Pd2CuSn (Pmmm), at 4 GPa | optPBE-vdW | volume 15.7 Å³ per atom
UAsTe (P4/nmm), +3% biaxial strain in the (001) plane | hybrid DFT (HSE06) | volume 26.2 Å³ per atom [expt.: unstrained UAsTe (P4/nmm): volume = 25.36 Å³/atom (diffraction)]
strontium hafnium selenide (SrHfSe3) (I4/mcm) | DFT (PBEsol) | volume 26.0 Å³ per atom
Sc2Cu11AuIn2 (I4/mmm) | PET-OMat-S (machine-learned potential) | volume 14.7 Å³ per atom
C17H15NO4 (P1), ε_biax = -1% in the (001) plane | r2SCAN+D3(BJ) | volume 9.2 Å³ per atom [expt.: unstrained C17H15NO4 (P1): volume = 10.02 Å³/atom (293 K, diffraction)]
MgSnBi2 (I-42d) | TPSS | volume 38.5 Å³ per atom
Fe6AlSi (P-6m2) | PET-OMat-S (machine-learned potential) | volume 11.7 Å³ per atom
La6AgAuO12 (C2/m), ε_biax = -3% in the (001) plane | DFT (r2SCAN) | volume 15.1 Å³ per atom
As2Ga2S3Te3 (R3m), -0.5% biaxial strain in the (0001) plane | rev-vdW-DF2 | volume 23.3 Å³ per atom
Y3Co2Sn4 (P-6) | DFT (PBEsol) | volume 20.9 Å³ per atom
ZrPo (P63/mmc) | DFT (PBEsol) | volume 25.4 Å³ per atom [expt.: volume = 24.30 Å³/atom (diffraction)]
dicobalt silicide (Co2Si) (P63/mmc) | DFT (r2SCAN) | volume 10.3 Å³ per atom [expt.: Co2Si (Pnma): volume = 10.89 Å³/atom (diffraction)]
Ge3Cl8 (F-43c), at 2 GPa | PET-MAD-S 1.6+D3(BJ) (machine-learned potential) | volume 26.0 Å³ per atom
VS2H (R3m), uniaxial [1-100] strain of +2% | HSE06+D3 | volume 13.2 Å³ per atom
Ba4ZnCuF12 (C2/m) | DFT (r2SCAN) | volume 15.0 Å³ per atom
Ti3Pd5 (P4/mmm), uniaxial [100] strain of -2.4% | SOGGA | volume 14.9 Å³ per atom
Ir2CoAl4 (P4/mmm) | MACE-MPA-0 (machine-learned potential) | volume 14.6 Å³ per atom
CuInSn (F-43m) | MS-PBEl | volume 21.2 Å³ per atom
Pb3Nb2HfO9 (P-3m1) | DFT (PBEsol) | volume 13.4 Å³ per atom
TaMnPtRh (I-4m2) | PET-OMat-S (machine-learned potential) | volume 15.0 Å³ per atom
D03 Mn3Ga | DFT (r2SCAN) (remark: not the ground state) | volume 13.1 Å³ per atom
WGe (P4/nmm) | MACE-MPA-0 (machine-learned potential) | volume 15.3 Å³ per atom
NbTiMoS6 (P3m1), ε_biax = -2% in the (0001) plane | r2SCAN+D3(BJ) | volume 18.1 Å³ per atom
BaSrIr2Rh4In8 (P2/m) | hybrid DFT (HSE06) | volume 22.1 Å³ per atom